{"compound": "orthorhombic Sr-Ag compound Sr5Ag3", "space_group": "Fmmm", "method": "DFT-r2SCAN", "D(E) averaged from about 0.4 eV below to about 0.4 eV above E_F [states/eV per atom]": 0.674}
{"compound": "monoclinic C2 Mo3 N2 Zr1", "space_group": "C2/m", "system": "(010) surface, 7.4 Å thick film", "method": "DFT-HSE06", "computed E_gap [eV]": 0.00}
{"compound": "Co2Si3", "space_group": "P-3m1", "system": "(0001) surface, 18.5 Å film", "method": "DFT-r2SCAN", "D(E) averaged from about 0.2 eV below to about 0.2 eV above E_F [states/eV per atom]": 0.278, "spin polarization around the Fermi energy [%]": 32.30, "maximum spin magnetic moment on a single atom [μB]": 0.512}
{"compound": "tetragonal manganese ruthenium zinc nitride Mn2RuZnN", "space_group": "P4/mmm", "system": "neutral ruthenium vacancy, relative to the pure elements, supercell of 40 atoms", "method": "SevenNet-l3i5 (machine-learned potential)", "E_form [eV]": -0.08}
{"compound": "Y2HfN3", "space_group": "I4/mmm", "system": "Bi substituting for Y, 1 in 10", "method": "DFT-r2SCAN", "a-axis lattice constant [Å]": 3.378, "length of lattice vector c [Å]": 14.33, "⟨d_NN⟩ (dopant site, 6-fold coordination) [Å]": 2.476, "ΔV_atom/V_atom [%]": 1.112}
{"compound": "rhombohedral I2 O1 Th1", "space_group": "R3m", "expt.": "I2 O1 Th1 (phase not stated): formation enthalpy -237.6 kcal/mol (298 K)", "method": "MACE-MPA-0+D3(BJ) (machine-learned potential)", "E_form [eV atom⁻¹]": -2.60}
{"compound": "triclinic cobalt nickel platinum selenide Co3NiPt4Se16", "space_group": "P1", "method": "r²SCAN+rVV10", "cell volume per atom [Å³ per atom]": 19.2}
{"compound": "tetragonal Cu1 F1 S1 Sr1", "space_group": "P4/nmm", "system": "(100) surface, 9.7 Å thick film", "method": "SG4", "ionisation energy [eV]": 3.71}
{"compound": "ZrTi4Co", "space_group": "P4/mmm", "method": "PBEsol+DMFT", "maximum dynamically screened moment of a d shell in the paramagnetic state [μB]": 0.278, "maximum short-time (τ = 0) d-shell moment [μB]": 1.664, "ratio of the quasiparticle effective mass to the band mass": 1.229}
{"compound": "tetragonal Ba-Ni-Ga compound BaNi2Ga2", "space_group": "I4/mmm", "system": "(100) surface, 6.2 Å thick film", "method": "HSEsol", "WF [eV]": 3.28}
{"compound": "hexagonal Ba2 Mg2 O1 Sb2", "space_group": "P6_3/mmc", "system": "neutral magnesium vacancy, 42-atom supercell", "method": "TASK", "remark": "doubtful: the moment doesn't fit the electron count, so bands are partly filled on this k-mesh", "total spin moment m_s of the cell [μB]": 1.343, "maximum spin magnetic moment on a single atom [μB]": 0.155}
{"compound": "tetragonal V-Ga compound V3Ga2", "space_group": "P4/mbm", "method": "BEEF-vdW", "D(E) averaged from about 0.2 eV below to about 0.2 eV above E_F [states/eV per atom]": 0.549}
{"compound": "monoclinic potassium mercury chloride K2HgCl4", "space_group": "C2/m", "system": "(001) surface, 20.6 Å thick film", "method": "DFT-PBEsol", "γ_surf [J m-2]": 0.12}
{"compound": "tetragonal cesium potassium palladium hydride CsKPdH4", "space_group": "I-4m2", "system": "(100) surface, 15.2 Å thick film", "method": "DFT-HSE06", "ionisation energy [eV]": 5.22}
{"compound": "monoclinic ordered MoP1.5As0.5", "space_group": "Cm", "system": "(010) surface, 4.7 Å thick film", "method": "DFT-r2SCAN", "average nearest-neighbor distance ⟨d_NN⟩ [Å]": 2.251, "geometric slab thickness excluding atomic radii [Å]": 3.830, "smallest interatomic separation [Å]": 2.161}
{"compound": "monoclinic Al8 As3 P2 Sb3", "space_group": "Cm", "system": "selenium substitutional on antimony (site 1 of 3), site fraction 1/12", "method": "DFT-HSE06", "computed max. energy gap near E_F [eV]": 1.487, "computed HOMO-LUMO energy gap ΔE_HL [eV]": 0.000}
{"compound": "rhombohedral Ba-Ir-Pd-Ga compound BaIr2PdGa4", "space_group": "R-3m", "system": "(11-20) surface, 10.6 Å thick film", "method": "optB88-vdW", "computed E_gap [eV]": 0.00}
{"compound": "monoclinic zirconium tantalum tin sulfide ZrTaSn2S8", "space_group": "P2/m", "system": "indium substitutional on tin (site 2 of 2), site fraction 1/4", "method": "DFT (LDA)", "remark": "doubtful: the average over energy may be far from the value at the Fermi level itself, and can even change the other way", "D(E) averaged from about 0.4 eV below to about 0.4 eV above E_F [states/eV per atom]": 0.368}
{"compound": "hexagonal lanthanum palladium copper germanide La2PdCuGe2", "space_group": "P-6m2", "system": "(11-20) surface, 8.6 Å thick film", "method": "DFT-r2SCAN", "WF [eV]": 3.80}
{"compound": "CsAu2P", "space_group": "Cmcm", "method": "DFT-HSE06", "cell volume per atom [Å³ per atom]": 32.4}
{"compound": "rhombohedral thallium tin bromide TlSnBr3", "space_group": "R3c", "method": "DFT-r2SCAN", "computed max. energy gap near E_F [eV]": 1.591, "computed HOMO-LUMO energy gap ΔE_HL [eV]": 1.591}
{"compound": "LaIrRhSb2", "space_group": "P4/nmm", "system": "neutral Sb vacancy (4-fold site), 30-atom cell", "method": "DFT-r2SCAN", "D(E) averaged from about 0.4 eV below to about 0.4 eV above E_F [states/eV per atom]": 0.637}
{"compound": "monoclinic ordered Mg0.5Cd0.5Te", "space_group": "C2/m", "system": "neutral magnesium antisite on the cadmium site, 48-atom supercell", "method": "DFT (LDA)", "remark": "doubtful: the average over energy may be far from the value at the Fermi level itself, and can even change the other way", "D(E) averaged from about 0.4 eV below to about 0.4 eV above E_F [states/eV per atom]": 0.338}
{"compound": "orthorhombic S1 Se1 W1", "space_group": "Pmma", "expt.": "S1 Se1 W1 (P3m1): optical gap 1.89 eV (film, 1 layer, 4 K, reflectance contrast and photoluminescence)", "method": "HSE06+D3(BJ)", "computed E_gap [eV]": 1.43}